Calculated properties

According to r2SCAN, PtCo$_{3}$Sn$_{2}$Si$_{2}$ in No. 6 has a cell volume per atom of 15.0 Å³ per atom.

At the PET-MAD-S 1.6 (machine-learned potential) level, alpha-quartz GeO2 in P3221 shows a cell volume per atom of 13.7 Å³ per atom. Measurements on GeO2 (P3221) find a volume of 13.53 Å³/atom (diffraction).

According to LDA, LaLuAl$_{2}$O$_{6}$ in No. 121 has a cell volume per atom of 10.1 Å³ per atom.

According to PBE, ordered Hf$_{0.5}$Zr$_{0.5}$S$_{2}$ in No. 115 has a cell volume per atom of 20.6 Å³ per atom.

At the PBEsol level, Ga6P4SbAs in Pm shows a cell volume per atom of 21.8 Å³ per atom.

According to r2SCAN, K$_{3}$Sb$_{2}$Cl$_{9}$ in No. 150 (+1.5% biaxial strain in the (0001) plane) has a cell volume per atom of 32.9 Å³ per atom.

At the r2SCAN level, Mg$_{4}$CBr$_{4}$ in No. 139 shows a cell volume per atom of 19.9 Å³ per atom.

At the MACE-MPA-0 (machine-learned potential) level, AgGaSn in No. 107 (-1% biaxial strain in the (001) plane) shows a cell volume per atom of 21.5 Å³ per atom.

According to r2SCAN, CdHgZnTe$_{3}$ in No. 156 has a cell volume per atom of 33.1 Å³ per atom.

According to PBEsol, Ag3Hg in Pm-3m has a cell volume per atom of 17.6 Å³ per atom.

At the vdW-DF-cx level, Na$_{2}$NiF$_{6}$ in No. 225 shows a cell volume per atom of 12.3 Å³ per atom.

According to r2SCAN+D3(BJ), ordered MgS$_{0.5}$Se$_{0.5}$ in No. 156 (at 2 GPa) has a cell volume per atom of 23.3 Å³ per atom.

According to PBEsol, BaPbTi$_{2}$O$_{6}$ in No. 225 has a cell volume per atom of 12.4 Å³ per atom.

At the SevenNet-0 (machine-learned potential) level, ordered W$_{0.2}$Mo$_{0.8}$As$_{0.6}$P$_{0.4}$ in No. 8 (+2% biaxial strain in the (010) plane) shows a cell volume per atom of 16.2 Å³ per atom.

At the PBEsol level, ferberite (FeWO$_{4}$) in No. 13 shows a cell volume per atom of 10.8 Å³ per atom. Measurements on it find a volume of 11.31 Å³/atom (diffraction).

At the PBE+D3(BJ) level, In3AlP2As2 in Pmm2 (+3% biaxial strain in the (001) plane) shows a cell volume per atom of 26.0 Å³ per atom.